Ag2Hf2O5 (P4/mmm) was studied in MACE-MPA-0 (machine-learned potential) (remark: without LO-TO splitting), where its ω_max(Γ) equals 755 1/cm.

Within MACE-MPA-0 (machine-learned potential), In (Im-3m) is found to have a relative total energy (I-43m phase taken as zero) of -3.03 meV per atom.

tetragonal aluminum antimonide (#123) was studied in GGA-PBE (remark: without LO-TO splitting), where its ω_max(Γ) equals 158 1/cm. When AlSb (F-43m) is measured, the highest zone-centre phonon is 319 cm⁻¹ (infrared reststrahlen reflectivity).

monoclinic GaAl (#12) was studied in GGA-PBE, where its calculated VBM–CBM gap equals 0.00 eV.

Within GGA-PBEsol, cubic lead titanate (#221) (on the lattice of PbHfO3) (remark: without LO-TO splitting) is found to have an ω_max(Γ) of 389 1/cm. Measurements on unstrained PbTiO3 (tetragonal perovskite, P4mm) find a highest zone-centre phonon of 626.8 cm⁻¹ (ceramic, 300 K, unpolarised Raman).

orthorhombic PtPd2Ni3Si3 (#38) (-0.8% biaxial strain in the (010) plane) was studied in GGA-PBE, where its cell volume per atom equals 12.7 Å^3/atom.

Within GGA-PBEsol, tetragonal Zn2HgTe3 (#119) is found to have a cell volume per atom of 30.0 Å^3/atom.

monoclinic Nb2WTiO8 (#6) was studied in SCAN, where its density of states N(E) averaged over approximately EF ± 0.4 eV equals 0.452 states/eV per atom.

Within GGA-PBEsol, orthorhombic HZO (#18) is found to have a cell volume per atom of 12.1 Å^3/atom.

Within WC, YInN2 (R-3m) is found to have a conduction-band effective mass of 0.16 mₑ.

GdAl3B4O12 (R32) was studied in PBE+U, where its maximum site-projected spin moment equals 6.840 μB.

Within PBE+U, CdMn3O7 (R-3) is found to have a maximum site-projected spin moment of 3.170 μB.